Computed values

## Ca4O5Sr in No. 12
r²SCANh results
calculated direct band gap: 5.24 eV
volumetric mass density: 3.78 g/cc
energy relative to the most stable decomposition products: 20 meV/atom

## half-Heusler PdSnTi in No. 216
HSE06 results
calculated direct band gap: 1.65 eV
calculated band gap with SOC: 0.71 eV

## Hg2CdTe3 in Cc
HSE06 results
calculated direct band gap: 0.48 eV

## BaP3 in No. 12
HSE06 results
calculated direct band gap: 0.56 eV

## Cu2NaS4Ta in No. 40
r²SCANh results
calculated direct band gap: 2.90 eV
volumetric mass density: 3.94 g/cc
energy relative to the most stable decomposition products: 30 meV/atom

## AuGaSe2 in No. 9
HSE06 results
calculated direct band gap: 2.13 eV

## CuCd2AlSe4 in I-42m
HSE06 results
calculated direct band gap: 1.76 eV

## Al2Ca2O5 in No. 46
HSE06 results
calculated direct band gap: 5.33 eV

## CaVSiO5 in P21/c
r²SCAN+U results
calculated direct band gap: 1.17 eV

## Na3PdIn3O8 in R-3m
HSE06 results
calculated direct band gap: 3.75 eV

## roquesite (CuInS2)
HSE06 results
calculated direct band gap: 1.29 eV
calculated band gap with SOC: 1.28 eV
volumetric mass density: 4.68 g/cc
energy relative to the most stable decomposition products: -80 meV/atom
experimental value: band gap 1.53 eV (bulk), band gap 1.53 eV (chalcopyrite, single crystal, 300 K, spectroscopic ellipsometry), density 4.75 g/cm³ (chalcopyrite)

## K2NaInSb2 in Cmce
r²SCAN+rVV10 results
calculated direct band gap: 1.08 eV